crystal & symmetry & system & experiment & theory & volume [Å³/atom] \\
\hline
K$_{2}$SnGeCl$_{6}$ & Pm, monoclinic & ε$_{biax}$ = +1.5% in the (100) plane & - & DFT (PBEsol) & 30 \\
HfSe2 & P21/c & - & - & r2SCAN meta-GGA & 23 \\
r-BN & R3m & - & BN (F-43m): volume 5.91 Å³/atom (diffraction) & GFN1-xTB (tight binding) & 9 \\
Al$_{2}$PAs & R3m, rhombohedral & under an applied pressure of 1 GPa & - & GFN1-xTB (tight binding) & 21 \\
tetragonal GeBiSbTe4 & I-4m2, No. 119 & - & - & PET-MAD-S 1.6 (machine-learned potential) & 33 \\
Co2PtNi & P4/mmm & - & - & SevenNet-l3i5 (machine-learned potential) & 12 \\
intermetallic ZrNi$_{2}$Cu$_{5}$Al$_{5}$ & Imm2, orthorhombic & - & - & DFT (PBE) & 14 \\
barium iron niobate & P4/mmm, tetragonal & P4/mmm configuration, 67% heteroatomic pairs & - & r2SCAN meta-GGA & 13 \\
Ge$_{5}$HfN$_{8}$ & Pm, monoclinic & - & - & DFT (PBE) & 13 \\
Cd$_{3}$STe$_{2}$ & Cm, monoclinic & ε$_{biax}$ = +1.2% in the (001) plane & - & r2SCAN meta-GGA & 32 \\
TiNbCuRuAl$_{4}$ & P$\bar{4}$m2, tetragonal & - & - & DFT (PBE) & 15 \\
intermetallic Co$_{3}$Cu$_{3}$Sn$_{2}$ & Pmm2, orthorhombic & - & - & SevenNet-0 (machine-learned potential) & 14 \\
rutile-type tungsten dioxide & - & - & WO2 (P21/c): volume 11.09 Å³/atom (diffraction) & rev-vdW-DF2 & 11 \\
cubic perovskite calcium stannate & - & - & volume 10.97 Å³/atom (diffraction) & r2SCAN meta-GGA & 13 \\
Mn3Fe3Sn2 & P-6m2 & - & - & MACE-MPA-0 (machine-learned potential) & 14 \\
Mo$_{4}$SSe$_{6}$Te & Pm, monoclinic & +1.5% uniaxial strain parallel to [010] & - & SevenNet-l3i5+D3(BJ) (machine-learned potential) & 20 \\